Calculated properties

Task: estimate the TM result for tetragonal aluminum niobate (I4₁md, #109) (applied [001]–[100] shear of +2.25%).
Answer: energy difference ΔE with respect to the unstrained lattice 1.683 meV/atom and shearing stress (τ) 2.316 GPa

Task: estimate the LDA result for trigonal SrAg₂Te₂ (P-3m1, #164).
Answer: mean atomic volume 27 Å3/atom

Task: estimate the MACE-MPA-0 (machine-learned potential) result for YNi2Al3 (P6/mmm) (remark: without LO-TO splitting).
Answer: maximum zone-center phonon frequency (no LO-TO splitting) 444 1/cm

Q: What does SevenNet-0 (machine-learned potential) give for AlGa2AsO7 (Cm)?
A: The formation energy from the elements is -1.9 eV per atom.

Q: What does HSE06 give for rhombohedral Na₂MgHgF₆ (R3, #146) (remark: doubtful: it includes the strain energy of another functional's geometry)?
A: The formation energy from the elements is -2.7 eV per atom.

Task: estimate the r2SCAN+D3(BJ) result for trigonal VMoSe₃Te (P3m1, #156) (remark: without LO-TO splitting).
Answer: maximum zone-center phonon frequency (no LO-TO splitting) 346 1/cm

Q: What does HSE06 give for tetragonal HfAu₂Mg (P4/mmm, #123)?
A: The formation energy from the elements is -0.5 eV per atom.

Q: What does HSE06 give for In3AlAs4 (R3m) (+2.4% uniaxial strain along [11-20])?
A: The mean atomic volume is 27 Å3/atom.

Q: What does HSE06 give for monoclinic Pb₂Sn₂Te₃Se (Cm, #8) (remark: doubtful)?
A: The direction-averaged hole mass mh (harmonic mean) is 0.101 m0.

Q: What does r2SCAN give for tetragonal B₂AsN (P-4m2, #115) (ε_biax = +1.5% in the (001) plane)?
A: The lowest optical phonon frequency at Γ (imaginary shown as negative) is 313.2 1/cm.

Task: estimate the r2SCAN+rVV10 result for tetragonal NbMoN (P4/nmm, #129).
Answer: calculated band gap 0.0 eV

Task: estimate the PBEsol result for monoclinic Al₂SSe₂ (Cc, #9).
Answer: formation energy from the elements -0.9 eV per atom

Q: What does PBEsol give for monoclinic barium carbonate (P2₁/m, #11) (at p = 4 GPa) (remark: doubtful: it relaxed to a cell whose proportions differ from the given one's by over 8%; without LO-TO splitting)?
A: The maximum zone-center phonon frequency (no LO-TO splitting) is 1446 1/cm.
Measurements on BaCO3 (Pnma) at ambient pressure find a highest zone-centre phonon of 1520 cm⁻¹ (unpolarised Raman).

Q: What does BLYP give for trigonal GaGeP (P3m1, #156) (applied [0001]–[11-20] shear of +1.5%) (remark: doubtful: the gap is so narrow that the bands may be crossed or inverted)?
A: The calculated band gap is 0.0 eV.

Q: What does r2SCAN give for orthorhombic Ge₅Si₂C (Cmm2, #35)?
A: The formation energy from the elements is 0.3 eV per atom.

Task: estimate the r2SCAN+D3(BJ) result for monoclinic Sn₂PtS₄Se₂ (C2/m, #12) (ε_biax = +0.5% in the (100) plane).
Answer: mean atomic volume 23 Å3/atom

Q: What does HISS give for tetragonal Cs₂MgH₄ (I4/mmm, #139) (ε_biax = -1.2% in the (100) plane)?
A: The calculated lowest direct band-gap energy E_dir is 4.692 eV.

Task: estimate the PBEsol result for trigonal Ga₃Al₂BP₆ (P3m1, #156).
Answer: direction-averaged hole mass mh (harmonic mean) 0.274 m0, Hill-averaged shear modulus GH 52.82 GPa, polycrystalline Young's modulus (Hill) 133.0 GPa, elastic constant C11 163.4 GPa and elastic constant C12 56.90 GPa

Q: What does PBEsol give for monoclinic Sr₂Ni₂Ru₂Si₃Ge (C2, #5) (ε_biax = -1.5% in the (001) plane) (remark: without LO-TO splitting)?
A: The maximum zone-center phonon frequency (no LO-TO splitting) is 416 1/cm.

Q: What does PET-OMAD-S (machine-learned potential) give for orthorhombic Ga₆AlAsSb₆ (Imm2, #44) (-0.5% uniaxial strain parallel to [100])?
A: The lowest optical phonon frequency at Γ (imaginary shown as negative) is 36.16 1/cm.

Task: estimate the r2SCAN result for MgSc3Ir2 (P4/mmm).
Answer: formation energy from the elements -0.8 eV per atom

Q: What does PET-OMAD-S+D3(BJ) (machine-learned potential) give for orthorhombic MgLiVO₄ (Cmcm, #63) (at p = 10 GPa)?
A: The mean atomic volume is 10 Å3/atom.
In experiments on MgLiVO4 (Cmcm) at ambient pressure, the volume is 10.80 Å³/atom (293 K, diffraction).

Task: estimate the r2SCAN result for monoclinic Rb₂Li₂SiO₄ (C2/m, #12).
Answer: formation energy from the elements -2.0 eV per atom

Task: estimate the HSE06 result for Mn3AuN (Pm-3m) (remark: not the ground state).
Answer: DOS within ~0.2 eV of EF 0.152 states/eV per atom, spin polarization near the Fermi level -19.91 % and largest local spin magnetic moment μ_spin 3.719 Bohr magnetons